How well do first-principles methods describe pyrochlore Dy2Mn2O7?

Lattice constant a. Calculations give 10.03 Å with PBE+U. Measurements give 9.929 Å.